Calculated properties

compound & space group & experiment & theory & result \\
\hline
Sr2ZnGa3 & Pmm2 & - & r2SCAN meta-GGA & ρ(300 K) 36.4 μΩ cm \\
KTlH2F4 & I422 & - & PET-MAD-S 1.6 (machine-learned potential) & ΔH$_{f}$ -2.13 eV atom⁻¹ \\
strontium pyrotantalate & C2/m & Sr2Ta2O7 (Cmcm): band gap 4.6 eV & HSE03+SOC & calculated bandgap energy 5.91 eV \\
AuGa$_{4}$AlSb$_{6}$ & P3m1 & - & PET-OMAD-S (machine-learned potential) & ΔH$_{f}$ -0.06 eV atom⁻¹ \\